Compound; Space group; Case; Theory; Remark; Result; measured
orthorhombic Mn2Si3Ge; Amm2, no. 38; -; PBEsol; -; V/N 12.0 Å³/atom; -
monoclinic Cu2RhSe4; P2/m, no. 10; Br substituting for Se (next to 2 Cu and 2 Rh), 1/16 substitution; PBEsol; -; average DOS within approximately ±0.4 eV of the Fermi level 0.392 states/eV per atom; -
(10-10) hR24-WB3 surface; -; slab thickness = 7.5 Å; r2SCAN; -; surface formation energy 3.71 J/m2; -
tetragonal Rh2CuSi; P4/mmm, no. 123; neutral interstitial He, 32-site supercell, all Δμ = 0 relative to the elemental phases; SG4; doubtful: it includes the strain energy of another functional's geometry; E_f 4.09 eV; -
orthorhombic Ga5Al3Sb8; Cmm2, no. 35; As substituting for Sb (next to 3 Al and 1 Ga), 1/16 substitution; PBE0; -; "calculated largest eigenvalue gap in the neighborhood of the Fermi level 1.635 eV; calculated E_gap (HOMO-LUMO) 1.635 eV"; -
(110) tetragonal W8Cr surface; I4/mmm, no. 139; slab thickness = 13.2 Å; r2SCAN; -; average DOS within approximately ±0.2 eV of the Fermi level 0.621 states/eV per atom; -
(001) orthorhombic BaSe3 surface; Cmcm, no. 63; slab thickness = 8.8 Å; HSE06; -; calculated minimum vertical band gap 1.499 eV; bulk BaSe3 (P-421m): smallest direct gap 1.7 eV (powder, optical absorption edge)
(10-10) rhombohedral BaBiO3 surface; R-3, no. 148; slab thickness = 3.6 Å; r2SCAN+SOC; -; CBM depth below vacuum 3.79 eV; -